First-principles data

WRu₃Al₂ [No. 123] by r²SCAN -> volume 13.8 Å³ per atom
Cs₂AgCl [No. 123] by evGW0@r2SCAN -> calculated smallest direct gap 3.005 eV
ZrPtPb [F-43m] by GGA-PBEsol -> static dielectric constant 23.5
Rb₂Cd₂H₄ClF [No. 139] by rVV10 -> bulk modulus 38 GPa
TlMnF₆ [No. 148] by AM05 (remark: doubtful: it includes the strain energy of another functional's geometry) -> formation energy -2.06 eV per atom
Sc₃Zn₂Ge [No. 164] by HSE -> lowest optical phonon at the zone centre (negative if imaginary) 109.0 cm⁻¹
RbNaS [No. 129], -0.5% axial strain in the [001] direction by PET-MAD-S 1.6 (machine-learned potential) -> volume 27.5 Å³ per atom; vs experiment: unstrained RbNaS (P4/nmm): volume 27.78 Å³/atom (diffraction)
Na2LiAg2AuC6 [C2] by HISS -> calculated band gap 3.52 eV
cubic CaIn₂S₄ by r²SCAN -> highest zone-centre vibration of the computed cell 349.9 cm⁻¹
Cu3Au-type Mn₃Ge by LDA -> magnetic moment 1.18 μB per atom; vs experiment: Mn3Ge (D0_22, I4/mmm): saturation moment per atom 0.23 μB (298 K, composition Mn3.4Ge)
PtAu3 [C2/m], +2.4% biaxial strain in the (001) plane, other dimensions held by SevenNet-l3i5 (machine-learned potential) -> lowest optical phonon at the zone centre (negative if imaginary) 36.18 cm⁻¹
Sc2TiZn [P4/mmm] by r²SCAN -> volume 19.6 Å³ per atom
ReRh₂ [No. 71] by r²SCAN -> volume 13.9 Å³ per atom
ε-InSe by r2SCAN+D3(BJ) (remark: doubtful) -> lattice thermal conductivity along the c axis at 300 K 1.212 W/(m K); vs experiment: InSe (γ, R3m): thermal conductivity 0.76 W/(m K) (along c)
Au₂ZnSiS₄ [No. 31] by PET-OMAD-S+D3(BJ) (machine-learned potential) -> volume 19.1 Å³ per atom
KInTe2 [I-4m2] by r²SCAN -> calculated band gap 0.94 eV